According to HSEsol, the (0001) surface of ScInO3 in R-3 (9.6 Å film) has an ionization energy of 7.39 eV.
According to HSE06@PBE, rhombohedral CsICl₂(112̄0) surface in R3̄m, no. 166 (15.0 Å film) has an ionization energy of 6.40 eV.
At the RPBE+D3 level, the (0001) face of akimotoite (MgSiO₃) in R3̄, no. 148 (13.7 Å film) shows an ionization energy of 4.74 eV.
According to DFT (LDA), an ultrathin sheet of PbSe has an ionization energy of 4.72 eV.
According to HSE06@PBE, a slab cut parallel to the (110) plane of CdTe (about 12 Å thick, with Se for the outermost Te) has an ionization energy of 5.83 eV.
At the DFT (PBE) level, tetragonal Li₂PdH₄(101) surface in I4/mmm, no. 139 (11.0 Å film) shows an ionization energy of 5.49 eV.
At the DFT (PBEsol) level, a neutral Hf monovacancy (VHf) in a sheet of HfSSe (36-atom cell) shows an ionization energy of 6.21 eV.
At the HSE06@PBE level, orthorhombic Si₃Ge(010) surface in Imm2, no. 44 (19.3 Å film, hydrogen-capped) shows an ionization energy of 4.72 eV.
According to PBE+D3(BJ), an ultrathin sheet of rhombohedral MoSeTe in R3m, no. 160 (2 layers) (remark: doubtful) has an ionization energy of 5.36 eV.
At the DFT (LDA) level, an ultrathin sheet of rhombohedral Pt₃SSe₅ in R3, no. 146 (2 layers) (remark: doubtful) shows an ionization energy of 5.30 eV.
According to hybrid DFT (HSE06), tetragonal Na₆PbO₅(100) surface in I4mm, no. 107 (11.7 Å film) has an ionization energy of 4.15 eV.
According to DFT (PBE), the (11-20) surface of GaAlSb2 in R3m (4.4 Å film) has an ionization energy of 4.97 eV.
At the TPSS level, a sheet of SnBiSbTe4 in R3m (2 layers) (remark: doubtful) shows an ionization energy of 4.87 eV.
At the rVV10 level, a sheet of Ge2SSe in Pmc21 (1 layer) shows an ionization energy of 4.85 eV. In experiments on Ge2SSe (alloy, Pnma), the ionisation energy is 5.6 eV (XPS).
At the PBE0@PBE level, the (110) surface of zinc-blende GaAs in F-43m (8.1 Å film) shows an ionization energy of 5.69 eV. Experiment gives the (110) surface of GaAs (F-43m) an ionisation energy of 5.47 eV ((110) face).
According to PBE+D3(BJ), the (11-20) surface of Li2SnN2 in P-3m1 (4.9 Å film) has an ionization energy of 4.25 eV.